Ca4P2S (space group No. 65); r2SCAN meta-GGA; cell volume per atom 28.6 Å³ per atom
WAl4 (space group No. 8); r2SCAN meta-GGA; cell volume per atom 15.8 Å³ per atom
LaBN2 (space group No. 167); r2SCAN meta-GGA; cell volume per atom 13.0 Å³ per atom [experiment: LaBN2 (P-1): volume = 12.64 Å³/atom (diffraction)]
boron monoxide (space group No. 166); r²SCAN+D4; cell volume per atom 12.6 Å³ per atom
ordered AgIn0.5Al0.5O2 (space group No. 164); r2SCAN meta-GGA; cell volume per atom 12.8 Å³ per atom
GaTi6VO16 (space group No. 6); r²SCAN+rVV10; cell volume per atom 10.3 Å³ per atom
Ra2PbO4 (space group No. 139); HSE06 hybrid DFT; cell volume per atom 18.5 Å³ per atom
LaScCCl2 (space group No. 11); r2SCAN meta-GGA; cell volume per atom 22.6 Å³ per atom
zinc aluminate spinel (space group No. 227); HSEsol; cell volume per atom 9.2 Å³ per atom [experiment: volume = 9.46 Å³/atom (diffraction)]
ScRh3Sn2 (space group No. 183); r2SCAN meta-GGA; cell volume per atom 19.1 Å³ per atom
Pt2AuCrO6 (space group No. 12); r²SCAN+U; cell volume per atom 14.7 Å³ per atom
Ni2Al2Si (space group No. 164); r2SCAN meta-GGA; cell volume per atom 12.9 Å³ per atom
Sr4SiTeS (space group I212121); r²SCAN+rVV10; cell volume per atom 31.3 Å³ per atom
ordered K0.75Li0.25PrPd6O8 (space group No. 44); r2SCAN meta-GGA; cell volume per atom 12.4 Å³ per atom
Nb6Si5 (space group No. 68); r2SCAN meta-GGA; cell volume per atom 16.6 Å³ per atom
NaMo3Si6N12 (space group No. 189); r²SCAN+rVV10; cell volume per atom 11.1 Å³ per atom